DFT results

compound  symmetry  case  observed  theory  remark  result
Pb2SnSiGe4  Amm2, No. 38  (010) plane strained biaxially by +1.5%  -  r2SCAN meta-GGA  -  total energy per atom referenced to zero strain 4.119 meV/atom; avg. in-plane stress (+ = tension) 1.550 GPa
TiYO3  R-3c, No. 167  constrained to the YAlO3 lattice  -  DFT (PBE)  -  mean nearest-neighbour (NN) spacing 1.972 Å; avg. NN distance at the Ti site (6 neighbors) 1.926 Å
TaLaO4  P-4m2, No. 115  -  -  GW (G0W0 from PBE)  -  calculated bandgap energy 3.1 eV
NbTi2HfSi4  Pmmm, No. 47  -  -  LAK  -  calculated bandgap energy 0.0 eV
Hf2Zr2SrBa3O12  I4mm, No. 107  -  -  SevenNet-0 (machine-learned potential)  -  atomic volume 15 Å³/atom
Ni2YB2C  I4/mmm, No. 139  -  -  DFT (PBEsol)  -  DOS near EF (about ±0.2 eV) 0.495 states/eV per atom
Ni4Mg13Ca3Ba4  P4/m, No. 83  -  -  DFT (PBE)  -  highest spin magnetic moment among all atomic sites 0.000 μB
NiZn2H4  Cmmm, No. 65  -  -  DFT (PBE)  -  DOS near EF (about ±0.4 eV) 0.114 states/eV per atom
MoTaSe2Te2  P3m1, No. 156  -  -  r2SCAN+rVV10  -  calculated bandgap energy 0.0 eV
Ta  Im-3m, No. 229  (001) plane strained biaxially by +2%  unstrained Ta (Im-3m): volume 18.06 Å³/atom (diffraction)  CHGNet 0.3.0 (machine-learned potential)  -  atomic volume 18 Å³/atom
PbTi2CN2  P3m1, No. 156  -  -  MACE-MPA-0 (machine-learned potential)  without LO-TO splitting  highest Γ-point phonon frequency 570 cm-1
TiGeSi2O8  Imm2, No. 44  -  -  r2SCAN meta-GGA  -  calculated Eg^dir 2.269 eV